Formula & Symmetry & System & Method & Volume per atom [Å³/atom] & measured \\
\hline
ordered W$_{0.5}$Mo$_{0.5}$Ge$_{0.25}$Si$_{1.75}$ & P4mm, #99 & - & DFT-r2SCAN & 14 & - \\
ordered AlP$_{0.75}$As$_{0.25}$ & R3m, #160 & - & DFT-PBE & 21 & - \\
ordered Ta$_{0.5}$Nb$_{0.5}$Co$_{3}$ & P4/mmm, #123 & (001) biaxial strain, ε = +1.6% & DFT-PBEsol & 12 & - \\
copper(I) tetrathiophosphate & Pm, #6 & (001) biaxial strain, ε = +1.6% & DFT-r2SCAN & 18 & unstrained Cu3PS4 (Pmn21): volume 17.52 Å³/atom (diffraction) \\
Lu$_{4}$Co$_{2}$Ni$_{11}$B$_{4}$ & Cmmm, #65 & - & DFT-PBE & 13 & - \\
MoSi2-type Hf$_{2}$Cu & - & - & SevenNet-l3i5 (machine-learned potential) & 19 & volume 18.64 Å³/atom (diffraction) \\
trimagnesium diphosphide & Pn-3m, #224 & - & PBE+D3 & 21 & volume 20.75 Å³/atom (diffraction) \\
ordered SnMoS$_{3.5}$Se$_{0.5}$ & P3m1, #156 & - & DFT (LDA) & 19 & - \\
InGaSb2 & Pmn21 & - & DFT-r2SCAN & 32 & - \\
Pb$_{2}$TiSnO$_{6}$ & I4/m, #87 & - & PET-OMat-S+D3(BJ) (machine-learned potential) & 13 & - \\
B1 yttrium monoarsenide & - & - & DFT-PBEsol & 24 & volume 24.21 Å³/atom (diffraction) \\
CaFe$_{2}$PbO$_{6}$ & P4/mmm, #123 & - & DFT-PBE & 11 & - \\
Pb2SrIrO6 & Fm-3m & - & DFT-PBEsol & 15 & - \\
ordered PbZr$_{0.5}$Ti$_{0.5}$O$_{3}$ & Pmm2, #25 & (001) biaxial strain, ε = +0.5% & DFT-PBE & 14 & - \\
In$_{3}$Al$_{3}$Sb$_{3}$PAs$_{2}$ & Cm, #8 & under 2 GPa pressure & DFT-PBE & 28 & - \\
LuPrSn$_{6}$ & P4/mmm, #123 & (001) biaxial strain, ε = -0.8% & SevenNet-0 (machine-learned potential) & 27 & - \\
Cd4HgZnS6 & Cm & at 3 GPa & SevenNet-0 (machine-learned potential) & 24 & - \\
Li2O & Fm-3m & -0.8% biaxial strain in the (111) plane & rigid-ion Morse (force field) & 8 & unstrained Li2O (Fm-3m): volume 8.22 Å³/atom (diffraction) \\
Na4SnO3 & Cc & - & DFT-r2SCAN & 16 & - \\
ordered Ta$_{0.5}$Nb$_{0.5}$As$_{0.5}$Sb$_{0.5}$ & Pc, #7 & - & PET-OMat-S (machine-learned potential) & 20 & - \\
ilmenite-type ZnSnO3 & R-3 & - & DFT-PBE & 12 & - \\
MoPt & P-3m1, #164 & - & DFT-PBEsol & 15 & - \\
vanadium hemicarbide & P-3m1, #164 & - & DFT-PBE & 11 & V2C (Pbcn): volume 10.99 Å³/atom (diffraction) \\
Nb1 Te4 W1 & Pmn2_1, #31 & under biaxial strain of -1.2% in the (100) plane & PBE+D3(BJ) & 24 & - \\